Calculated properties

SevenNet-0 (machine-learned potential) gives TaNi5 [F-43m] a volume of 11.9 Å³ per atom. r2SCAN+D3(BJ)-ATM gives Cs4SiGeS6 [Cm] (remark: doubtful) a hole mass (harmonic mean over directions) of 2.184 m_e. SevenNet-0 (machine-learned potential) gives rhombohedral Rb4MgP2 [R-3m] (on the lattice of Rb4CdP2) a lowest optical phonon at the zone centre (negative if imaginary) of 38.85 cm⁻¹. DFT (PBEsol) predicts that B2 NiMn [Pm-3m] (-1.6% uniaxial strain along [110]) has a lowest optical phonon at the zone centre (negative if imaginary) of 254.0 cm⁻¹. SevenNet-0 (machine-learned potential) predicts that orthorhombic NbAu [Pmma] has a volume of 18.0 Å³ per atom. PBEsol+DMFT gives tetragonal Ni2AuIn [P4/mmm] a largest lasting moment of a d shell in the paramagnet of 0.089 μB, a largest instantaneous moment of a d shell of 0.976 μB and a mass enhancement of the quasiparticles of 1.474. r2SCAN meta-GGA gives cubic PtRu3 [Pm-3m] (on the lattice of PtCu3) a phonon-limited resistivity at 300 K of 5.0 μΩ cm. PET-MAD-S 1.6 (machine-learned potential) predicts that VRu2Mg [Fm-3m] (at 10 GPa) has a volume of 13.1 Å³ per atom. DFT-LDA gives cubic NaCaP [F-43m] a shear modulus (Hill average) of 25.46 GPa, a Young's modulus (Hill average) of 63.76 GPa, an elastic constant C11 of 83.66 GPa, an elastic constant C12 of 22.46 GPa and an elastic constant C44 of 22.51 GPa. optB88-vdW predicts that ScRu3B2 [P6/mmm] has a density of states within about 0.2 eV of the Fermi level of 0.612 states/eV per atom. r2SCAN meta-GGA gives tetragonal LiBaP [P4/nmm] a formation energy of -1.11 eV per atom. HSE06 hybrid DFT gives tetragonal SrTi2C2 [I4/mmm] a formation energy of -0.29 eV per atom. SCAN gives monoclinic PbZn3Se2STe [Cm] (on the lattice of CdZn3Se2STe) a calculated smallest direct gap of 1.460 eV. HSE06 hybrid DFT gives Ti3S3Se2Te [P3m1] (remark: doubtful: it includes the strain energy of another functional's geometry) a formation energy of -1.28 eV per atom. r2SCAN meta-GGA predicts that orthorhombic Cr3Co6InGa2 [Immm] has a magnetic moment of 0.80 μB per atom. DFT (PBEsol) predicts that gamma-molybdenum monocarbide [P-6m2] (+3% biaxial strain in the (10-10) plane, other dimensions held) (remark: without LO-TO splitting) has a highest zone-center phonon of 552 cm⁻¹. PBEsol+DMFT predicts that tetragonal Ba2V2Se2OF2 [I4/mmm] (+1.5% uniaxial strain along [100]) (remark: not the ground state) has a largest lasting moment of a d shell in the paramagnet of 2.916 μB and a largest instantaneous moment of a d shell of 3.018 μB. r2SCAN meta-GGA gives orthorhombic Ga3PAsSb [C222_1] a formation energy of -0.37 eV per atom. MVS predicts that tetragonal GdCuMnGe2 [I-4m2] (-2.4% biaxial strain in the (100) plane) has a density of states within about 0.2 eV of the Fermi level of 0.390 states/eV per atom, a spin polarisation near the Fermi level of -38.92 % and a largest spin moment on one atom of 6.840 μB. r2SCAN meta-GGA gives rhombohedral CdMg2Zn2Se5 [R3m] a lowest optical phonon at the zone centre (negative if imaginary) of 27.25 cm⁻¹. MACE-MPA-0 (machine-learned potential) gives Ag3AsS2Te2 [C2] (on the lattice of Ag3SbS2Te2) a lowest optical phonon at the zone centre (negative if imaginary) of 29.37 cm⁻¹. WC gives orthorhombic Ti5Ga [Cmmm] (remark: doubtful: it includes the strain energy of another functional's geometry) a formation energy of -0.20 eV per atom. DFT (PBEsol) gives hexagonal BaY [P-6m2] a formation energy of 0.26 eV per atom. PET-OMat-S (machine-learned potential) gives rhombohedral Mg2Zn3S2Se3 [R3m] (remark: without LO-TO splitting) a highest zone-center phonon of 363 cm⁻¹. SevenNet-l3i5 (machine-learned potential) predicts that monoclinic Ca2ZrTiO6 [C2/m] has a bulk modulus of 161 GPa. r2SCAN meta-GGA predicts that Heusler TiNi2In has a density of states within about 0.2 eV of the Fermi level of 0.829 states/eV per atom, a mean Fermi velocity of 3.111 10⁵ m/s, a Drude plasma energy (mean over directions) of 3.898 eV and a resistivity times mean free path, ρλ (mean over directions) of 10.47 10⁻¹⁶ Ω m². BLYP predicts that rhombohedral Ag3SbO4 [R3c] has a calculated band gap of 0.00 eV. CHGNet 0.3.0 (machine-learned potential) predicts that rhombohedral PbSnTe2 [R3m] (+1.2% uniaxial strain along [1-100]) (remark: without LO-TO splitting) has a highest zone-center phonon of 96 cm⁻¹. In the lab, unstrained Pb0.5Sn0.5Te (alloy, cubic rocksalt, Fm-3m) shows a highest zone-centre phonon of 29.04 cm⁻¹ (5 K, inelastic neutron scattering). r2SCAN+SOC predicts that hexagonal Sr2Si3Al [P-6m2] (on the lattice of Sr2Ga3Al) has a calculated band gap of 0.00 eV. PET-OMat-S+D3(BJ) (machine-learned potential) gives rhombohedral In2PbBr6 [R3] a shear modulus (Hill average) of 4.99 GPa, a Young's modulus (Hill average) of 12.65 GPa, an elastic constant C11 of 17.28 GPa, an elastic constant C12 of 5.85 GPa, an elastic constant C13 of 4.34 GPa and an elastic constant C33 of 17.82 GPa. r2SCAN meta-GGA gives trigonal MgHgSe2 [P3m1] a lowest optical phonon at the zone centre (negative if imaginary) of 18.79 cm⁻¹. HSE06 hybrid DFT predicts that tetragonal VNb2 [I4/mmm] has a volume of 16.3 Å³ per atom.